Calculated properties

crystal & symmetry & system & functional & average volume per atom [Å³/atom] & experiment \\
\hline
damiaoite (PtIn2) & - & +1.5% axial strain in the [110] direction & r2SCAN+SOC & 22 & unstrained PtIn2 (Fm-3m): volume 21.37 Å³/atom (diffraction) \\
HgGa2S2Se2 & #5 & at 3 GPa & PBEsol & 22 & - \\